DFT results

Calculations on MgCdZn2O4 (Pm, no. 6) with DFT-PBE (remark: doubtful) yield a static dielectric constant of 10.
Calculations on InAlO3 (R32) with DFT-PBEsol yield a static dielectric constant of 13.
With DFT-PBEsol, we obtain for HfZrTi2O8 (P2) a static dielectric constant of 24.
With DFT-PBEsol, we obtain for Ba2BiNbO6 (I4/m, no. 87) a static dielectric constant of 119.
With DFT-PBEsol, we obtain for Cu2GaAlO4 (Pnnm, no. 58) a static dielectric constant of 10.
Calculations on ScAlO3 (R3c, no. 161) with DFT-PBEsol yield a static dielectric constant of 15.
Calculations on KMgAs (P4/nmm) with DFT-PBEsol (remark: doubtful) yield a static dielectric constant of 12.
With DFT-PBE, we obtain for ScGaN2 (R-3m, no. 166) a static dielectric constant of 53.
With PBE+D3(BJ), we obtain for Hf3ZrP4I4 (P3m1) a static dielectric constant of 19.
With DFT-PBEsol, we obtain for Sc3AlN4 (P-43m) a static dielectric constant of 12.
Calculations on Cs3RbH4 (Pm-3m, no. 221) with PBE+D3 yield a static dielectric constant of 12.
Calculations on NaNbO3 (R3c, no. 161) with DFT-PBEsol yield a static dielectric constant of 53. When NaNbO3 (perovskite, Pbcm) is measured, the static permittivity is 350.
Calculations on LiInO2 (R-3m, no. 166) with DFT-PBEsol yield a static dielectric constant of 27.
With DFT-PBE, we obtain for ferroelectric LiNbO3 (R3c) a static dielectric constant of 37. Measurements on it find a static permittivity of 28 (single crystal, 298 K, component along modulating field).
With DFT-r2SCAN, we obtain for K4Br3Cl (Im-3m, no. 229) a static dielectric constant of 9.
With DFT-PBE, we obtain for K2AgAs (Cmcm, no. 63) (remark: doubtful) a static dielectric constant of 13.
Calculations on Sc2GeSiO7 (Cm, no. 8) with DFT-PBEsol yield a static dielectric constant of 12.
With DFT-r2SCAN, we obtain for smithsonite (ZnCO3) (R-3c) a static dielectric constant of 10. Experimentally, ZnCO3 (R-3c) has a static permittivity of 9.58 (powder, coaxial line at 900 MHz).
Calculations on Sr4Se3S (Pm-3m, no. 221) with DFT (LDA) yield a static dielectric constant of 12.
Calculations on Ga3BAs4 (P-43m) with DFT-PBE (remark: doubtful) yield a static dielectric constant of 18.
Calculations on Ba2GaVO6 (Fm-3m) with DFT-PBEsol yield a static dielectric constant of 99.
Calculations on K2MgZnF6 (Fm-3m, no. 225) with r2SCAN+D3(BJ) yield a static dielectric constant of 7.
Calculations on Cu3AgBr4 (P-43m, no. 215) with r2SCAN+D4 (remark: doubtful) yield a static dielectric constant of 7.
With DFT-PBE, we obtain for ilmenite MgSnO3 a static dielectric constant of 11. In experiments on MgSnO3 (phase not stated), the static permittivity is 33 (ceramic, 293 K, at 1 MHz).